Compound & Symmetry & Method & Compression modulus [GPa] & lab value \\
\hline
Cu2MgO4 & I41/amd & r2SCAN meta-GGA & 82 & - \\
AgGaAl$_2$ & R-3m, no. 166 & r2SCAN meta-GGA & 88 & - \\
Ni$_2$Pd$_4$As$_3$ & Amm2, no. 38 & r2SCAN meta-GGA & 156 & - \\
Zr$_4$ZnO$_2$ & Cmcm, no. 63 & r2SCAN meta-GGA & 162 & - \\
Ca$_{12}$Be$_{17}$O$_{29}$ & F-43m, no. 216 & r2SCAN meta-GGA & 113 & - \\
vacancy-ordered double perovskite cesium hexabromostannate & - & r2SCAN+rVV10 & 15 & bulk modulus = 11 GPa (powder, synchrotron X-ray diffraction to 20 GPa) \\
VZn$_5$ & Cmmm, no. 65 & r2SCAN meta-GGA & 100 & - \\
fluoborite (Mg$_3$(BO$_3$)F$_3$) & - & r2SCAN meta-GGA & 117 & - \\
SrAs$_4$ & P4$_1$2$_1$2, no. 92 & r2SCAN+rVV10 & 34 & - \\
V$_6$Fe$_7$ & R-3m, no. 166 & r2SCAN meta-GGA & 156 & - \\
Ru$_2$AuZn$_9$ & P4/mmm, no. 123 & r2SCAN meta-GGA & 139 & - \\
Sr$_2$Zr$_7$O$_{16}$ & R-3, no. 148 & r2SCAN meta-GGA & 187 & - \\